crystal, symmetry, expt., theory, atomic volume [A^3/atom]
BaCuInS3, Cmcm, -, r2SCAN, 22
LuGe2, Cmcm, -, r2SCAN, 20
Zn3O2(OH)2, P-3m1, -, r2SCAN, 10
CrCsCl3, I4/mcm, CrCsCl3 (P63mc): volume = 28.38 Å³/atom (diffraction), HSE06+D3, 26
TiCs2S3, Cmcm, -, r2SCAN+rVV10, 31
MgBrCl, P3m1, -, r2SCAN+rVV10, 24
TlNa3GeO4, P2_12_12_1, -, LDA, 16
AlCu3, I4/mmm, -, r2SCAN, 12